When BaTiO3 (Pm-3m) is measured, the band gap is 3.41 eV (thermal gap from high-temperature equilibrium conductivity (above 600 C), conductivity minimum vs PO2).
Task: estimate the GW (G0W0 from LDA) result for cubic barium titanium oxide.
Answer: calculated smallest direct gap 3.258 eV

Task: estimate the B3LYP result for In2AlAs3 (P3m1) (-2.4% uniaxial strain along [11-20]).
Answer: calculated smallest direct gap 1.201 eV

Q: What does DFT-LDA give for Li5ScN2Te (P4/mmm)?
A: The bulk modulus is 57 GPa.

Task: estimate the DFT (PBE) result for BaSr2Zr3O9 (P-3m1).
Answer: calculated band gap 3.31 eV

Q: What does DFT (PBEsol) give for LaY3N4 (Cmmm) (-2% biaxial strain in the (001) plane)?
A: The lattice constant a is 6.887 Å, the lattice constant b is 9.722 Å, the lattice constant c is 3.546 Å, the density is 6.457 g/cm³, the mean distance to the nearest neighbour is 2.415 Å and the shortest distance from N to its first shell of neighbours is 2.377 Å.

Task: estimate the r2SCAN meta-GGA result for ordered Ta0.5Nb0.5O2 (Pmmm) (-1.2% uniaxial strain along [010]) (remark: doubtful).
Answer: energy relative to the unstrained cell 2.664 meV/atom

Q: What does DFT (PBEsol) give for WCr3O8 (Cmmm) (-0.8% biaxial strain in the (001) plane)?
A: The magnetic moment is 0.66 μB/atom.

Q: What does HSE06@PBE give for KSbO3 (potassium metaantimonate) (Pnma) (+2.4% biaxial strain in the (100) plane, other dimensions held) (remark: doubtful: a single step from semilocal orbitals may not be sound here)?
A: The calculated smallest direct gap is 0.411 eV.

Q: What does r2SCAN meta-GGA give for Ag2Cu3InSn2 (Pm) (at 1.5 GPa)?
A: The volume is 17.7 Å³/atom.

Task: estimate the LDA+SOC result for ordered In0.5Ga0.5Se (P-6m2) (+1.6% biaxial strain in the (0001) plane) (remark: doubtful: the gap is so narrow that the bands may be crossed or inverted).
Answer: calculated band gap 0.06 eV

Q: What does DFT (PBEsol) give for Ce3Hg (I4/mmm)?
A: The density of states within about 0.2 eV of the Fermi level is 3.400 states/eV per atom, the mean Fermi velocity is 1.563 10⁵ m/s, the spin polarisation near the Fermi level is 23.61 % and the largest spin moment on one atom is 0.353 μB.

Experimentally, Ta2NiS5 (Cmcm) has an optical gap of 0.27 eV (for direct transitions, at an unstated temperature, by infrared spectroscopy, on a single crystal).
Task: estimate the PBE+D3(BJ) result for Ta2NiS5 (tantalum nickel sulfide) (Cmcm) (+1% biaxial strain in the (010) plane).
Answer: calculated band gap 0.00 eV

Q: What does DFT (PBE) give for SrCaPd4As4 (C2/m)?
A: The volume is 20.3 Å³/atom.

Task: estimate the PET-OMat-S (machine-learned potential) result for ordered In0.5Sc0.5N (Cm).
Answer: bulk modulus 126 GPa

Q: What does r2SCAN meta-GGA give for IrMoO5 (Amm2) (+2.4% biaxial strain in the (001) plane, other dimensions held)?
A: The calculated band gap is 0.00 eV.

Q: What does DFT (PBE) give for AlGaZnO4 (R3m) (+1.5% uniaxial strain along [11-20])?
A: The energy relative to the unstrained cell is 0.878 meV/atom and the uniaxial stress, positive in tension is 1.859 GPa.

Task: estimate the SevenNet-l3i5 (machine-learned potential) result for Ga3As2Sb (P3m1).
Answer: shear modulus (Hill average) 25.48 GPa, Young's modulus (Hill average) 65.78 GPa, elastic constant C11 90.71 GPa, elastic constant C12 36.87 GPa, elastic constant C13 31.37 GPa and elastic constant C33 91.17 GPa

Task: estimate the r2SCAN meta-GGA result for ordered Cd0.5Zn0.5Te (P3m1).
Answer: hole mass (harmonic mean over directions) 0.261 m_e

Task: estimate the r2SCAN meta-GGA result for AuInSSe (P3m1).
Answer: density of states within about 0.2 eV of the Fermi level 0.144 states/eV per atom

Task: estimate the PBE+D3(BJ) result for AgH4AsO4 (P2/m).
Answer: volume 10.0 Å³/atom

Q: What does DFT (PBE) give for WGeSi (Cm) (-0.8% uniaxial strain along [001])?
A: The density of states within about 0.4 eV of the Fermi level is 0.193 states/eV per atom.

Task: estimate the CHGNet 0.3.0 (machine-learned potential) result for TiVO4 (I-4m2) (-1% uniaxial strain along [001]).
Answer: volume 11.6 Å³/atom

Q: What does rev-vdW-DF2 give for ScN (scandium mononitride) (Fm-3m) (on the lattice of InN)?
A: The shear modulus (Hill average) is 103.2 GPa, the Young's modulus (Hill average) is 234.2 GPa, the elastic constant C11 is 186.6 GPa, the elastic constant C12 is 67.02 GPa and the elastic constant C44 is 148.8 GPa.

Task: estimate the DFT (PBEsol) result for NiPd (R-3m).
Answer: density of states within about 0.2 eV of the Fermi level 1.595 states/eV per atom, mean Fermi velocity 2.950 10⁵ m/s, spin polarisation near the Fermi level -77.15 % and largest spin moment on one atom 0.834 μB